Simulation summary

AlAsO4 in P3121 by DFT (PBEsol) → V/N 13.8 Å³ per atom [measured: volume 13.63 Å³/atom (293 K, diffraction)]
NaCuCl2 in P4/mmm, tetragonal by DFT (PBE) → bulk modulus B0 37 GPa
trigonal tellurium in P3_121, trigonal, (0001) in-plane biaxial strain of +2.4%, no out-of-plane cell relaxation by HSE06+SOC (remark: doubtful: the step to a band edge, which was taken from another method's bands, may not hold here) → theoretical energy gap 0.28 eV [measured: unstrained Te (hexagonal, P3121): band gap 0.32 eV (electrical conductivity)]
Co2CuAl3 in C2/m, monoclinic, (001)-plane biaxial strain: -1.2% by EAM (force field) (remark: doubtful: it relaxed to a cell whose proportions differ from the given one's by over 8%) → strain energy per atom 2.074 meV per atom, average in-plane stress (tensile positive) -1.988 GPa
B33 CuZr by DFT (PBEsol) → density of states within about 0.2 eV of the Fermi energy 0.928 states/eV per atom
FeRu3PtNi3 in P-4m2, tetragonal by DFT (PBEsol) → ΔEf 0.06 eV atom⁻¹
berlinite (aluminum phosphate) in P3_121, trigonal by DFT (PBE) → electron effective mass m* 0.51 mₑ
HfTiNb2Si4 in Pm, -0.75% biaxial strain in the (100) plane by PET-OMAD-S (machine-learned potential) → V/N 15.2 Å³ per atom